Simulation summary

GeBi2Te4 (space group R3m), sheet, 1 layer / HSE06 (remark: doubtful) / E_vac − E_VBM 4.8 eV
osbornite (NTi), (001) facet, film thickness 10.6 Å / PBEsol / E_vac − EF 3.0 eV [experiment: NTi (Fm-3m): work function 4.7 eV]
monoclinic Cd4MgSe6Zn (space group Pm), neutral selenium vacancy (site 2 of 6), relative to the pure elements, supercell of 24 atoms / LDA / formation enthalpy 2.7 eV
monoclinic AlGe3Si4Ti4 (space group C2) / SCAN (remark: doubtful: it includes the strain energy of another functional's geometry) / mixing energy relative to TiSiGe and TiAlSi in the Fdd2 structure -12.49 meV atom⁻¹
CNb2Sn MAX phase / MS2 / N(E) within ~0.4 eV of EF 0.470 states/eV per atom
Fe2Ni (space group P-3m1), (10-11) surface, 7.9 Å film / EAM (force field) / surface energy 1.6 J m⁻²
sellaite (F2Mg), (001) facet, film thickness 7.5 Å / r²SCAN / surface energy 1.2 J m⁻²
KMgBi (space group P4/nmm), (100) surface, 4.9 Å film / HSE06@PBE / computed energy gap 1.2 eV [experiment: bulk KMgBi (P4/nmm): band gap 0.02 eV (single crystal, 5.2 K, scanning tunnelling spectroscopy)]
SnGe2SeTe2 (space group P3m1) / HSE06@PBE / computed energy gap 0.2 eV
trigonal AlInN4Sc2(11-20) surface (space group P3m1), film thickness 8.7 Å / PBE / E_vac − E_VBM 4.4 eV
Bi2Br2ClI3, nanosheet / HSE06@PBE (remark: doubtful) / E_vac − E_VBM 7.3 eV
rhombohedral AlGa2InO6 (space group R3) / r²SCAN / computed energy gap 3.4 eV
orthorhombic CHfN2Nb2 (space group Imm2) / PET-OMat-S (machine-learned potential) / cell volume per atom 11 Å³/atom
rock-salt BiY(110) surface (space group Fm-3m), film thickness 6.6 Å / r²SCAN / N(E) within ~0.2 eV of EF 0.352 states/eV per atom
BiSbS3 (space group R3m), sheet, 3 layers / PET-OMAD-S+D3(BJ) (machine-learned potential) / energy of cleavage 0.6 J m⁻²
rhombohedral CdPbSeTe (space group R3m), substitutional antimony on the tellurium site, 1-in-7 replacement / PBEsol (remark: doubtful: it includes the strain energy of another functional's geometry) / ΔE_sub 1.1 eV
trigonal Cd5MgS5Se(10-10) surface (space group P31m), film thickness 6.2 Å / HSE06@PBE / E_vac − E_CBM 3.7 eV
tetragonal CuIr(110) surface (space group P4/mmm), film thickness 15.0 Å / PBEsol / ⟨dNN⟩ 2.600 angstrom / distance between the top and bottom atomic planes of the slab 13.13 angstrom / shortest interatomic distance 2.569 angstrom
ordered Sr0.5Ca0.5H2, film, in (010) orientation,, thickness ≈ 14 Å, indices referred to the ordered cell, Br substituted for the outermost H / HSE06 / computed energy gap 4.2 eV
tetragonal Cu4Zn(110) surface (space group I4/m), film thickness 4.1 Å / PBE / ⟨dNN⟩ 2.481 angstrom / distance between the top and bottom atomic planes of the slab 2.932 angstrom / shortest interatomic distance 2.478 angstrom
orthorhombic ordered AgCl0.6Br0.4 (space group Immm) / PBEsol / cell volume per atom 21 Å³/atom
La2O2Te (space group I4/mmm), (101) surface, 11.8 Å film / PBE / surface energy 0.7 J m⁻²
trigonal La2O2Se (space group P-3m1) / WC / computed largest eigenvalue gap in the neighborhood of the Fermi level 2.297 eV / computed energy gap between occupied and unoccupied states 2.297 eV
monoclinic CuGaI4 (space group C2/m) / vdW-DF-cx / computed largest eigenvalue gap in the neighborhood of the Fermi level 1.529 eV / computed energy gap between occupied and unoccupied states 0.000 eV